| formula | symmetry | case | method | result | measured |
|---|---|---|---|---|---|
| AlB2N3 | I-4m2 | -0.5% biaxial strain in the (001) plane | LDA | average volume per atom 7.1 A^3/atom | - |
| wurtzite cadmium telluride | - | - | PBEsol | frequency of the lowest Γ-point optical mode (negative values denote imaginary frequencies) 27.03 cm-1 | - |
| α-RbN3 | I4/mcm | - | PET-OMat-S+D3(BJ) (machine-learned potential) | average volume per atom 18.7 A^3/atom | - |
| ScAl2CNO | #166 | - | SevenNet-l3i5+D3(BJ) (machine-learned potential) | compression modulus 180 GPa | - |
| fcc platinum | - | uniaxial strain ∥ [111]: +1% | SCAN+rVV10 | average volume per atom 14.8 A^3/atom | unstrained Pt (Fm-3m): volume 15.08 Å³/atom (diffraction) |
| AlSH | #187 | - | RPA@r2SCAN | E_form -0.26 eV atom⁻¹ | - |
| YSc5WO12 | P1 | -1% biaxial strain in the (001) plane | r2SCAN | largest O–ligand distance in the first coordination shell 2.305 Å; strain component in the direction normal to (001) 0.922 % | - |
| TiNb3C2P2 | #156 | - | HSE06 | compression modulus 239 GPa | - |